Calculated properties

compound & space group & system & functional & remark & result & experiment \\
\hline
tetragonal Ca2MgAg4Al3 & P-4m2, no. 115 & at the lattice parameters of Ca2MgAg4Ga3 & r2SCAN & - & density of states within about 0.2 eV of the Fermi energy 0.446 states/eV per atom & - \\
Na6AsPS8 & Pm & -1% uniaxial strain along [001] & HSE06 & - & calculated min. direct gap 3.478 eV & - \\
tetragonal RbKZrCl6 & I-4, no. 82 & - & LDA & doubtful: it includes the strain energy of another functional's geometry & ΔEf -2.13 eV atom⁻¹ & - \\
orthorhombic ScNi2Ga & Cmcm, no. 63 & - & PBEsol & - & lowest zone-center optical phonon frequency (negative if imaginary) 80.38 cm-1 & - \\
orthorhombic copper germanium selenide & Fdd2, no. 43 & external pressure of 2 GPa & PBEsol & - & longest Se bond length in the first coordination shell 2.485 Å; volumetric strain -2.617 % & - \\
orthorhombic YTiPd6 & Pmm2, no. 25 & - & PBEsol & without LO-TO splitting & top zone-centre optical mode 213 cm-1 & - \\
orthorhombic PtSi4 & Ccce, no. 68 & - & SevenNet-l3i5 (machine-learned potential) & - & ΔEf -0.13 eV atom⁻¹ & - \\
3R-LaCuO2 & - & -1.5% isotropic strain within the (11-20) plane & r2SCAN0 & - & calculated min. direct gap 5.007 eV & - \\
cubic copper & Im-3m, no. 229 & - & HSE03 & - & atomic volume 12.1 Å³/atom & Cu (Fm-3m): volume = 11.81 Å³/atom (diffraction) \\
Mn4Fe3Ni & P-4m2 & - & PBEsol+DMFT & - & highest long-lived on-site d-electron moment in the paramagnetic (PM) phase 1.295 μB; largest instantaneous d-shell magnetic moment 2.404 μB; QP mass enhancement 2.219 & - \\
monoclinic BeZnTe2 & Pm, no. 6 & ordered, space group Pm, 58% unlike pairs & TASK & - & hole effective mass mh* harmonically averaged over directions 0.361 m_e & - \\
monoclinic FeCo4Ni8 & C2/m, no. 12 & external pressure of 8 GPa & PBEsol & - & longest Fe bond length in the first coordination shell 2.434 Å; volumetric strain -3.142 % & - \\
triclinic ordered Si0.375Ge0.625O2 & P1, no. 1 & external pressure of 3 GPa & PBEsol & doubtful & hole effective mass mh* harmonically averaged over directions 3.900 m_e & - \\
rhombohedral Ga2SnI6 & R3, no. 146 & - & SCAN+rVV10 & - & ΔEf -0.72 eV atom⁻¹ & - \\
trigonal ZrNb2WS8 & P3m1, no. 156 & - & r2SCAN+D3(BJ) & - & density of states within about 0.4 eV of the Fermi energy 0.419 states/eV per atom & - \\
Cs2ZrI6 & Fm-3m & on the lattice of Cs2UI6 & PBEsol & - & average nearest-neighbor distance 3.143 Å; ⟨dNN⟩ (Zr site, 6-fold coordination) 2.854 Å & - \\
monoclinic C5H3Cl2HgI2As & C2/c, no. 15 & - & LDA & - & hole effective mass mh* harmonically averaged over directions 0.661 m_e & - \\
trigonal Ga3NP2 & P3m1, no. 156 & - & r2SCAN & - & bulk modulus 104 GPa & - \\
rock-salt GeC & Fm-3m & - & LDA & doubtful: it includes the strain energy of another functional's geometry & energy difference ΔE with respect to the R3m phase 819.4 meV atom⁻¹ & - \\
Sc2TaCo & Imm2 & - & HSE06 & - & ΔEf 0.07 eV atom⁻¹ & - \\
tetragonal SrCuGe3 & I4mm, no. 107 & - & PET-OMAD-S (machine-learned potential) & - & ΔEf -0.39 eV atom⁻¹ & - \\
monoclinic MnCoNi2B4 & Pm, no. 6 & - & PBEsol & doubtful: the run may have ended in a false, metastable or unconverged electronic or spin state & magnetic moment 0.04 μ_B/atom & - \\
Pb2AlTaO6 & Fm-3m & - & HSE06 & - & calculated min. direct gap 3.779 eV; hole effective mass mh* harmonically averaged over directions 0.435 m_e; median optical excitation energy 7.760 eV & - \\
Rb4In4Po3Te & Cm & - & PET-MAD-S 1.6 (machine-learned potential) & - & ΔEf -0.75 eV atom⁻¹ & - \\
orthorhombic C4H6O2 & Fdd2, no. 43 & - & HSE06+D3 & doubtful & hole effective mass mh* harmonically averaged over directions 4.789 m_e & - \\
chalcopyrite magnesium silicon arsenide & - & - & QSGW & - & calculated min. direct gap 1.980 eV; median optical excitation energy 5.033 eV & optical gap = 1.83 eV (at an unstated temperature) \\
monoclinic C8H6O2 & P21/c, no. 14 & - & PBEsol+D3(BJ) & - & calculated min. direct gap 2.774 eV & - \\
tetragonal Ba2Al2O5 & P4/mmm, no. 123 & external pressure of 10 GPa & HSE06 & - & length of lattice vector a 3.754 Å; unit-cell parameter c 7.942 Å; ρ 6.063 g cm⁻³; average nearest-neighbor distance 2.029 Å; shortest Ba–X distance (X in the first shell) 2.640 Å; longest Ba bond length in the first coordination shell 2.827 Å & - \\
monoclinic C6H5N3OSe & P21, no. 4 & external pressure of 6 GPa & rVV10 & - & atomic volume 8.8 Å³/atom & - \\
orthorhombic TaWN2 & Imm2, no. 44 & - & AM05 & - & density of states within about 0.2 eV of the Fermi energy 0.349 states/eV per atom & - \\
orthorhombic DyRuNi & Imma, no. 74 & -2.4% isotropic strain within the (100) plane & PET-OMat-S (machine-learned potential) & - & E_strain 11.29 meV atom⁻¹; ⟨σ∥⟩ (tension positive) -4.728 GPa & - \\
Pd2AuCuSn4 & P-3m1 & - & r2SCAN & - & density of states within about 0.2 eV of the Fermi energy 0.331 states/eV per atom & - \\